Calculated properties

formula  symmetry  case  experiment  method  remark  result
monoclinic Mg₃Hf₂TiN₆  C2/m  neutral Mg on the Hf site (Mg_Hf), 36-atom cell  -  TASK  -  calculated largest Eg near the Fermi energy 1.740 eV; calculated ε(lowest unoccupied) − ε(highest occupied) 0.000 eV
eulytine (Bi₄Si₃O₁₂)  -  -  optical gap = 4.35 eV (single crystal, transmission cut-off wavelength)  RS-DDH  -  calculated largest Eg near the Fermi energy 6.176 eV; calculated ε(lowest unoccupied) − ε(highest occupied) 6.176 eV
rhombohedral Zn₃Ga₂Se₆  R3  neutral Zn vacancy defect (Vac_Zn), 44-atom cell  -  DSH  -  calculated largest Eg near the Fermi energy 2.027 eV; calculated ε(lowest unoccupied) − ε(highest occupied) 2.027 eV
Cd2HgS2Se  I-4m2  Te substituting for S, 1 in 10  -  r2SCAN0  -  calculated largest Eg near the Fermi energy 2.168 eV; calculated ε(lowest unoccupied) − ε(highest occupied) 2.168 eV
orthorhombic CaTeO₄  Pbcn  Cu on the Ca site (Cu_Ca), 1 in 8  -  DFT-HSE06  doubtful  calculated largest Eg near the Fermi energy 3.352 eV
monoclinic Ag₂HgSnS₂Se₂  C2  Au on the Ag site (Au_Ag), 12.5% Au  -  DFT-HSE06  -  calculated largest Eg near the Fermi energy 0.916 eV; calculated ε(lowest unoccupied) − ε(highest occupied) 0.916 eV
rhombohedral Cd₆ZnS₄Se₃  R3m  P on the S site (P_S) (site 3 of 4), 1 in 12  -  DFT-HSE06  -  calculated largest Eg near the Fermi energy 1.476 eV; calculated ε(lowest unoccupied) − ε(highest occupied) 0.000 eV
triclinic ordered PbCd₃Se₂.₅Te₁.₅  P1  neutral Cd on the Te site (Cd_Te) (site 3 of 3), 32-atom cell  -  DFT-HSE06  -  calculated largest Eg near the Fermi energy 0.527 eV; calculated ε(lowest unoccupied) − ε(highest occupied) 0.527 eV
Rb2NaInF6  Fm-3m  Li substituting for Na, 1 in 4  -  SG4  -  calculated largest Eg near the Fermi energy 5.416 eV; calculated ε(lowest unoccupied) − ε(highest occupied) 5.416 eV
tetragonal Ag₂MnGeS₄  I4̄  -  -  DFT-r2SCAN  -  calculated largest Eg near the Fermi energy 1.562 eV; calculated ε(lowest unoccupied) − ε(highest occupied) 1.562 eV
Ba2Sn3S8  C2/m  -  -  LMBJ  -  calculated largest Eg near the Fermi energy 2.053 eV; calculated ε(lowest unoccupied) − ε(highest occupied) 2.053 eV
Cu4In3AlO8  P-3m1  -  -  r2SCAN0  -  calculated largest Eg near the Fermi energy 2.814 eV; calculated ε(lowest unoccupied) − ε(highest occupied) 2.814 eV
tetragonal PtS  P4₂/m  Ge on the S site (Ge_S), 1 in 16  PtS (tetragonal, B17, P42/mmc): band gap = 0.64 eV (polycrystal, thermal gap, p-type)  DFT-r2SCAN  -  calculated largest Eg near the Fermi energy 0.276 eV; calculated ε(lowest unoccupied) − ε(highest occupied) 0.276 eV
tetragonal Rb₂AgAuH₆  I4/mmm  neutral Ag vacancy defect (Vac_Ag), 40-atom cell  -  B1WC  -  calculated largest Eg near the Fermi energy 1.645 eV; calculated ε(lowest unoccupied) − ε(highest occupied) 0.000 eV; net spin magnetization integrated over the cell 1 μ_B; largest local magnetic moment (spin contribution) 0.127 μ_B
chalcopyrite AgAlS₂  I4̄2d  -  band gap = 3.19 eV (the energy of the direct band-edge exciton, at 300 K, by thermoreflectance spectroscopy, on a single crystal)  HISS  -  calculated largest Eg near the Fermi energy 3.780 eV; calculated ε(lowest unoccupied) − ε(highest occupied) 3.780 eV
triclinic ordered PbSe₀.₂₅Te₀.₇₅  P1̄  In on the Pb site (In_Pb) (next to 1 Se and 5 Te), 1 in 16  -  DFT-HSE06  doubtful  calculated largest Eg near the Fermi energy 0.354 eV
SrZn2P2  I4/mmm  Cu substituting for Zn, 1 in 10  undoped SrZn2P2 (P-3m1): band gap = 1.7 eV (powder, diffuse reflectance)  DFT-HSE06  -  calculated largest Eg near the Fermi energy 0.490 eV; calculated ε(lowest unoccupied) − ε(highest occupied) 0.000 eV
ordered MoS₀.₅SeTe₀.₅  -  two-dimensional crystal  -  DFT-r2SCAN  -  calculated largest Eg near the Fermi energy 1.445 eV; calculated ε(lowest unoccupied) − ε(highest occupied) 1.445 eV
Cd4SnGeO8  F-43m  neutral Ge-on-Sn antisite, 56-atom cell  -  DFT-r2SCAN  -  calculated largest Eg near the Fermi energy 1.018 eV; calculated ε(lowest unoccupied) − ε(highest occupied) 1.018 eV
orthorhombic CuBSe₂  Pna2₁  Cl on the Se site (Cl_Se) (site 1 of 2), 1 in 16  -  DFT-HSE06  -  calculated largest Eg near the Fermi energy 0.887 eV; calculated ε(lowest unoccupied) − ε(highest occupied) 0.738 eV; net spin magnetization integrated over the cell 1 μ_B; largest local magnetic moment (spin contribution) 0.167 μ_B
orthorhombic ordered Cd₀.₈Zn₀.₂S₀.₈Te₀.₂  Imm2  neutral S vacancy defect (Vac_S) (site 4 of 4), 30-atom cell  -  DFT-PBEsol  -  calculated largest Eg near the Fermi energy 0.418 eV; calculated ε(lowest unoccupied) − ε(highest occupied) 0.418 eV
orthorhombic CdP₂  -  Li on the Cd site (Li_Cd), 1 in 8  undoped CdP2 (phase not stated): band gap = 2.02 eV  DD-PBE0  -  calculated largest Eg near the Fermi energy 1.753 eV; calculated ε(lowest unoccupied) − ε(highest occupied) 0.000 eV
Mg3Nb6O11  P-3m1  -  -  mBJ  -  calculated largest Eg near the Fermi energy 0.902 eV; calculated ε(lowest unoccupied) − ε(highest occupied) 0.902 eV
Cd2HgSe3  P21  neutral Cd-on-Hg antisite, 24-atom cell  -  DFT-HSE06  -  calculated largest Eg near the Fermi energy 1.095 eV; calculated ε(lowest unoccupied) − ε(highest occupied) 1.095 eV